Simulation summary

- Nb3InN (space group Cmcm): HSEsol calculated electronic band gap 0.0 eV
- ZrNbW (space group Imma): LAK mean density of states in a window of roughly ±0.2 eV centred on EF 1.075 states/eV per atom
- In6BAsP2Sb4 (space group Cm): PET-MAD-S 1.6 (machine-learned potential) atomic volume 28 Å³ per atom
- VRh (space group P4/mmm), at 3 GPa: AM05 atomic volume 13 Å³ per atom [lab value: VRh (P4/mmm) at ambient pressure: volume 13.58 Å³/atom (diffraction)]
- La2Pt2Pd2P3 (space group I-4m2): DFT (r2SCAN) calculated density 9.512 g/cc, average nearest-neighbor distance 2.570 Å, a-axis length 4.189 Å, c lattice constant 19.38 Å, average La-site bond length (15 nearest neighbors) 3.220 Å
- Mg2Cd2ZnSe5 (space group P1), on the lattice of Mg2Cd2ZnS5: hybrid DFT (HSE06) calculated electronic band gap 2.9 eV
- K3AlF6 (space group R-3): evGW0@r2SCAN calculated electronic band gap 11.3 eV
- Hf3PtSe7Te (space group P3m1): r2SCAN+rVV10 ΔHf -1.3 eV atom⁻¹
- IrF4 (space group Fdd2), +1% biaxial strain in the (100) plane, other dimensions held: DFT (PBEsol) magnetization M 0.2 Bohr magnetons per atom
- CaIn2SnO6 (space group R-3): DFT (PBEsol) (remark: doubtful) directionally averaged hole effective mass (harmonic mean) 1.776 mₑ
- Cd4Te2SSe (space group Cm): hybrid DFT (HSE06) electron effective mass 0.12 mₑ
- RuTi4Al5 (space group P4/mmm): PET-MAD-S 1.6 (machine-learned potential) (remark: without LO-TO splitting) highest Γ-point phonon frequency 340 cm⁻¹